HSE06 run on lanarkite-type dilead molybdate finished: calculated smallest direct gap = 4.27 eV, volumetric mass density = 6.77 g/cm3, formation energy ΔEcp relative to the most competing phases = -16 meV atom⁻¹; vs experiment: density 7.1 g/cm³ (single crystal)
HSE06 run on pyrochlore Zr₂Tb₂O₇ (remark: 4f levels left out) finished: calculated smallest direct gap = 4.49 eV, calculated band gap including spin-orbit coupling = 4.44 eV
r2SCANh run on As₂Te₂S [P2₁/c, #14] finished: calculated smallest direct gap = 2.03 eV, volumetric mass density = 4.75 g/cm3, formation energy ΔEcp relative to the most competing phases = 12 meV atom⁻¹
r2SCAN run on KHf₂As₃O₁₂ [R3̄c, #167] finished: calculated smallest direct gap = 5.06 eV
HSE06 run on sodium dihydrogen phosphide (NaPH₂) [C2/c, #15] finished: calculated smallest direct gap = 3.26 eV
HSE06+D3 run on TaBa₂N₃ [C2/c, #15] finished: calculated smallest direct gap = 2.98 eV, calculated band gap including spin-orbit coupling = 2.94 eV, volumetric mass density = 7.15 g/cm3, formation energy ΔEcp relative to the most competing phases = -248 meV atom⁻¹
HSE06 run on 2H-SnS2 [P-3m1] finished: calculated smallest direct gap = 2.74 eV, calculated band gap including spin-orbit coupling = 2.32 eV; vs experiment: smallest direct gap 2.88 eV (optical measurement), band gap 2.2 eV (2H, indirect)
PBE0 run on Ba₇BiO₁₆ [P1, #1] finished: calculated smallest direct gap = 2.69 eV, volumetric mass density = 5.69 g/cm3, formation energy ΔEcp relative to the most competing phases = 158 meV atom⁻¹
HSE06 run on half-Heusler SnInLi finished: calculated smallest direct gap = 0.12 eV
HSE06 run on Ga₂GeTe₄ [I4̄, #82] finished: calculated smallest direct gap = 1.62 eV
PBE0 run on TiCa₆O₈ [Fm3̄m, #225] finished: calculated smallest direct gap = 6.01 eV, volumetric mass density = 3.31 g/cm3, formation energy ΔEcp relative to the most competing phases = 19 meV atom⁻¹
HSE06 run on GaAlSb2 [R3m] finished: calculated smallest direct gap = 1.05 eV, calculated band gap including spin-orbit coupling = 0.82 eV
HSE06 run on Na2GdCl5 [Pnma] finished: calculated smallest direct gap = 5.79 eV
HSE06 run on BaO₃ [Aea2, #41] finished: calculated smallest direct gap = 4.60 eV
HSE06 run on MgTa2O6 [P42/mnm] finished: calculated smallest direct gap = 4.48 eV, calculated band gap including spin-orbit coupling = 4.44 eV; vs experiment: band gap 4.28 eV (absorption edge in optical transmission), optical gap 4.28 eV (at an unstated temperature, from the absorption edge in transmission, on a single crystal)
HSE06 run on X2-LSO finished: calculated smallest direct gap = 6.18 eV, calculated band gap including spin-orbit coupling = 6.17 eV, volumetric mass density = 7.33 g/cm3, formation energy ΔEcp relative to the most competing phases = -11 meV atom⁻¹; vs experiment: optical gap 6.6 eV (8 K), density 7.4 g/cm³ (298 K, Ce-activated)
HSE06 run on β-lithium arsenate finished: calculated smallest direct gap = 6.69 eV, calculated band gap including spin-orbit coupling = 6.55 eV
HSE06 run on In2SnSe4 [Fddd] finished: calculated smallest direct gap = 1.93 eV, calculated band gap including spin-orbit coupling = 1.77 eV
HSE06 run on Cs3OCl [Pnma] finished: calculated smallest direct gap = 2.91 eV, calculated band gap including spin-orbit coupling = 2.88 eV
HSE06 run on GaZnSbTe [R3m, #160] finished: calculated smallest direct gap = 1.31 eV, calculated band gap including spin-orbit coupling = 1.06 eV
HSE06 run on AgAlTeS [Cc] finished: calculated smallest direct gap = 2.40 eV, calculated band gap including spin-orbit coupling = 2.33 eV
HSE06 run on orthorhombic perovskite potassium niobate finished: calculated smallest direct gap = 4.26 eV
HSE06 run on Ag2Al2TeSe3 [C2] finished: calculated smallest direct gap = 2.20 eV, calculated band gap including spin-orbit coupling = 2.11 eV
HSE06 run on Na₂Se₂O₇ [P1̄, #2] finished: calculated smallest direct gap = 5.30 eV